Cd4Te3Se (P-43m)
functional: bond-order (force field)
volume per atom: 32 Å^3/atom

ZnCdBe2Te3Se (No. 8)
functional: PET-MAD-S 1.6 (machine-learned potential)
volume per atom: 25 Å^3/atom

corundum-type In2O3 (R-3c)
functional: MACE-MPA-0+D3(BJ) (machine-learned potential)
volume per atom: 13 Å^3/atom
observed: volume 12.61 Å³/atom (diffraction)

titanium vanadium niobium oxide TiVNb2O8 (No. 71)
functional: DFT (PBE)
volume per atom: 11 Å^3/atom

titanium tin sulfide TiSnS4 (No. 22)
functional: DFT (PBE)
volume per atom: 24 Å^3/atom

Re2SiGe (No. 4)
functional: SevenNet-0 (machine-learned potential)
volume per atom: 14 Å^3/atom

wurtzite ZnTe
functional: MACE-MPA-0 (machine-learned potential)
volume per atom: 30 Å^3/atom
observed: volume 27.59 Å³/atom (diffraction)

Al2InGaN4 (Cm)
functional: PET-OMAD-S (machine-learned potential)
volume per atom: 12 Å^3/atom

thortveitite-type Y2Si2O7
functional: DFT (PBE)
volume per atom: 13 Å^3/atom
observed: volume 12.91 Å³/atom (100 K, diffraction)

NiAl3 (C2/m)
functional: DFT-LDA
volume per atom: 13 Å^3/atom

intermetallic TiFe (No. 166)
functional: PET-OMat-S (machine-learned potential)
volume per atom: 13 Å^3/atom
observed: TiFe (Pm-3m): volume 13.18 Å³/atom (diffraction)

AlI3O9 (No. 173)
functional: r2SCAN+D3(BJ)-ATM
volume per atom: 14 Å^3/atom

Y2SSe2 (P-6m2)
functional: DFT (PBE)
volume per atom: 30 Å^3/atom

In2AsP (No. 115)
functional: PET-MAD-S 1.6 (machine-learned potential)
volume per atom: 27 Å^3/atom

Al2AsP (P-4m2)
functional: PET-OMat-S (machine-learned potential)
volume per atom: 22 Å^3/atom

rutile GeO2
functional: r2SCAN meta-GGA
volume per atom: 9 Å^3/atom
observed: volume 9.22 Å³/atom (diffraction)